First-principles data

PBEsol gives a neutral Rb vacancy in cubic rubidium lead chloride Rb₂PbCl₆ (Fm3̄m) (36 atoms per supercell) a largest spin moment on one atom of 0.033 μB.
Experimentally, CuCrO2 (R-3m) has an ordered moment of 2.8 μB (single crystal, for Cr, 5 K, neutron diffraction). rSCAN gives monoclinic copper chromium oxide CuCrO₂ (C2/m) a largest spin moment on one atom of 2.804 μB.
PBEsol predicts that the (112̄0) face of trigonal gadolinium yttrium nitride GdY₂N₃ (P3̄m1) (3.4 Å thick) has a largest spin moment on one atom of 6.773 μB.
PBEsol gives a Zn-for-Al substitution in cubic barium aluminum tantalum oxide Ba₂AlTaO₆ (Fm3̄m) (1 in every 4 substituted) a largest spin moment on one atom of 0.121 μB.